Computed values

* CaBiMgTaO6 (P21): r2SCAN meta-GGA bulk modulus 152 GPa
* Al10Ga4Sr12O32Te(121) (No. 82): r2SCAN meta-GGA (remark: may be polar) surface energy 1.13 J/m²
* ZrTh3Li8Te12(001) (No. 3): the study of adsorption in HSE06+D4 (starting from r2SCAN's structures) (remark: on one of two sides that nearly tie) adsorption energy of CO by HSE06+D4 -0.40 eV
* ordered Ge0.5Si0.5O2 (No. 5): r2SCAN meta-GGA energy of formation -2.37 eV per atom
* Th3Ca2Ge3 (No. 193): DFT (PBEsol) volume 26.0 Å³ per atom
* rocksalt titanium nitride: DFT (PBEsol) volume 9.3 Å³ per atom [experiment: volume 9.51 Å³/atom (diffraction)]
* beta-cadmium indium selenide (No. 82): r2SCAN+rVV10 net moment 0.00 μB per atom
* GaLaSi5N8 (No. 8): HSE06 hybrid DFT calculated band gap 4.33 eV
* GaIn2As3 (No. 44): the study of doping limits (r2SCAN, against HSE06's band edges) p-type doping limit above the valence-band top -0.67 eV, n-type doping limit below the conduction-band bottom -1.00 eV
* niobium ditelluride (No. 63): optB86b-vdW energy of formation -0.40 eV per atom
* Ba2WRe2O12 (C2/c): DFT (PBEsol) shear modulus 14 GPa, Young's modulus 37 GPa
* OsCo2Ta3N(110) (No. 227): r2SCAN meta-GGA surface energy 2.94 J/m²